Computed values

Nb3CrAl2C2 in P3m1 / GGA-PBEsol / cell volume per atom: 13.5 A^3/atom
Fe1 Re3 in P6_3/mmc, #194 / HSE06 hybrid DFT (remark: doubtful) / cell volume per atom: 14.0 A^3/atom
Ca1 Ga2 Ge1 Pd1 in I4mm, #107 / HISS / cell volume per atom: 19.0 A^3/atom
CaY2Pt3 in P4/mmm / N12 / cell volume per atom: 20.7 A^3/atom
Hf2 Mg1 N1 in R-3m, #166, started as R-3m / r2SCAN meta-GGA / cell volume per atom: 17.0 A^3/atom
MnCuS2 in R-3m / r2SCAN meta-GGA (remark: doubtful: it relaxed to a cell whose proportions differ from the given one's by over 8%) / cell volume per atom: 19.2 A^3/atom
Ba2 O6 Pb1 Te1 in C2/m, #12 / r2SCAN meta-GGA / cell volume per atom: 16.2 A^3/atom
Mg2SiO4 (magnesium orthosilicate) in P-3m1, #164 / SOGGA / cell volume per atom: 10.4 A^3/atom [lab value: Mg2SiO4 (Pnma): volume = 10.31 Å³/atom (77 K, diffraction)]
Ga2 Ir1 Ni2 Pt1 Ti2 in P-4m2, #115 / PET-OMat-S (machine-learned potential) / cell volume per atom: 14.1 A^3/atom
L12 AuCu3 in Pm-3m / vdW-DF3-opt2 / cell volume per atom: 13.0 A^3/atom [lab value: volume = 13.08 Å³/atom (diffraction)]
Ru2 Sn1 Zr1 in Fm-3m, #225 / WC / cell volume per atom: 16.4 A^3/atom
Ag3 Co3 Cu1 Rh1 in P-4m2, #115, -2.25% biaxial strain in the (110) plane / SevenNet-l3i5 (machine-learned potential) / cell volume per atom: 13.9 A^3/atom